PBEsol gives CaMgIn$_2$ (space group Fm$\bar{3}$m, #225) a bulk modulus of 42 GPa.

TM gives Zr$_2$AgCu (space group P4mm, #99) (remark: doubtful: the cell isn't fully relaxed) a density of states within about 0.2 eV of the Fermi level of 0.583 states/eV per atom and a mean Fermi velocity of 4.695 10⁵ m/s.

MACE-MPA-0 (machine-learned potential) gives Ru3As2 (space group P-3m1) a formation energy of -0.1 eV/atom.

r2SCAN predicts that GaAl$_3$N$_3$As (space group Pm, #6) has a mean distance from N to its 4 nearest neighbours of 1.974 Å.

PBEsol predicts that SnGe$_5$S$_2$Te$_4$ (space group Cm, #8) (+2% uniaxial deformation along [100]) has an energy relative to the unstrained cell of 1.990 meV/atom and a uniaxial stress, positive in tension of 1.203 GPa.

PBEsol gives Rb$_2$ScInI$_4$Br$_2$ (space group P$\bar{1}$, #2) a mean electronic relative permittivity of 4.585 and a long-wavelength refractive index (mean over directions) of 2.141.

HISS gives V$_3$Pb (space group Pm$\bar{3}$n, #223) (in the unit cell of V$_3$Pt) a density of states within about 0.2 eV of the Fermi level of 0.581 states/eV per atom.

r2SCAN predicts that Ca2Co3Ag (space group R-3m) has a density of 5.816 g/cm³, a mean distance to the nearest neighbour of 2.726 Å, a lattice constant a of 5.057 Å, a lattice constant c of 14.11 Å and a mean distance from the Ag site to its 12 nearest neighbours of 2.884 Å.

r2SCAN gives ordered Y$_2$Si$_{0.5}$Ge$_{1.5}$O$_7$ (space group Pm, #6) a static dielectric constant of 10.

PBEsol gives TaIr (space group P4/mmm) a resistivity times mean free path, ρλ (mean over directions) of 6.243 10⁻¹⁶ Ω m², a resistivity times mean free path, ρλ (in the basal plane) of 6.083 10⁻¹⁶ Ω m², a resistivity times mean free path, ρλ (along c) of 6.588 10⁻¹⁶ Ω m², a Poisson's ratio (Hill average) of 0.321, a longitudinal speed of sound in a polycrystal of 4.821 km/s and a transverse speed of sound in a polycrystal of 2.475 km/s.

HSE06 predicts that TiVC (space group R-3m) has a formation energy of -0.6 eV/atom.

r2SCAN gives CaLa2Te3 (space group P-3m1) (+1.8% shear strain between [0001] and [1-100]) (remark: without LO-TO splitting) a highest zone-center phonon frequency of 173 cm-1.

PBEsol gives BaSe2S (space group P-421m) (-1% uniaxial strain along [100]) a lowest optical phonon at the zone centre (negative if imaginary) of 63.42 cm⁻¹.

vdW-DF3-opt2 predicts that Sn2TiSe4Te2 (space group C2/m) (remark: doubtful: this method may have relaxed the cell to another structure than the given one) has a density of states within about 0.2 eV of the Fermi level of 0.387 states/eV per atom.

PET-OMAD-S (machine-learned potential) gives Mg$_3$Cd$_4$S$_5$Se$_2$ (space group R3m, #160) a volume of 25 Å³/atom.

PBEsol predicts that cubic AlN (space group F$\bar{4}$3m, #216) ((001)-plane biaxial strain: -1.5%) (remark: without LO-TO splitting) has a highest zone-center phonon frequency of 675 cm-1. When AlN (F-43m) is measured, the highest zone-centre phonon is 646 cm⁻¹ (film, infrared spectroscopic ellipsometry).

PBEsol predicts that Sc4S3O3 (space group C2) (on the lattice of Ti4S3O3) (remark: without LO-TO splitting) has a highest zone-center phonon frequency of 729 cm-1.

r²SCAN+SOC gives Mg$_2$GeO$_4$ (space group Imma, #74) (at 8 GPa) a computed band gap of 4.0 eV. Experimentally, Mg2GeO4 (spinel, Fd-3m) has an optical gap of 5.1 eV (film, spectroscopic ellipsometry).

revTPSS predicts that RbBrF$_2$ (space group R$\bar{3}$m, #166) has a computed smallest direct gap of 3.436 eV.

PBEsol+D3(BJ) gives MgCd$_3$Zn$_3$Te$_7$ (space group R3m, #160) a computed smallest direct gap of 0.914 eV.

r2SCAN gives SrCa3Ge2O8 (space group Pm) a volume of 12 Å³/atom.

PBEsol gives Y$_3$IrNi$_2$Al$_3$ (space group P$\bar{6}$2m, #189) (in the unit cell of Y$_3$IrPd$_2$Al$_3$) a resistivity from phonons at 300 K (in the basal plane) of 94.80 μΩ cm, a resistivity from phonons at 300 K (along c) of 33.09 μΩ cm, an electron-phonon coupling constant λ of 0.591 and an electrons' mean free path at 300 K of 2.959 nm.

r²SCAN+SOC gives Zn8PdPt (space group P4/m) a volume of 14 Å³/atom.

optB88-vdW gives TiIr$_2$Zn (space group P4/mmm, #123) (remark: doubtful: it includes the strain energy of another functional's geometry) a formation energy of -0.6 eV/atom.